Computed values

Pt2CuAl in P4/mmm
functional: r2SCAN
resistivity from phonons at 300 K (in the basal plane): 12.35 μΩ cm
resistivity from phonons at 300 K (along c): 8.999 μΩ cm
electron-phonon coupling constant λ: 0.171
electrons' mean free path at 300 K: 19.59 nm

Hf4N in Pm-3m
functional: PBEsol+SOC
remark: without LO-TO splitting
highest zone-center phonon: 506 cm-1

AlAuSe₂ in P4₂/m, no. 84
functional: r2SCAN
remark: doubtful: two programs disagree under PBEsol
mean distance from the Au site to its 2 nearest neighbours: 2.435 Å

AuSiY in P6₃mc, no. 186
functional: r2SCAN
lattice constant a: 4.254 Å
lattice constant c: 7.909 Å
density: 8.413 g/cm³
mean distance to the nearest neighbour: 2.677 Å
measured: a = 4.288 Å (single crystal, single-crystal diffractometry)

YVO4 in Cmcm
functional: HISS+SOC
calculated smallest direct gap: 5.632 eV
measured: YVO4 (I41/amd): band gap = 3.78 eV (optical absorption)

GaKS₄Sn in I4̄, no. 82, biaxially strained by -0.75% in the (001) plane
functional: HSE06
calculated band gap: 3.59 eV
measured: unstrained GaKS4Sn (cubic, Pa-3): band gap = 2.1 eV

NbPt₂ in Immm, no. 71, biaxially strained by -0.8% in the (001) plane
functional: PBEsol+DMFT
largest lasting moment of a d shell in the paramagnet: 0.049 μB
largest instantaneous moment of a d shell: 1.712 μB
mass enhancement of the quasiparticles: 1.057

Al₂TaZn in I4/mmm, no. 139
functional: PBEsol
calculated band gap: 0.00 eV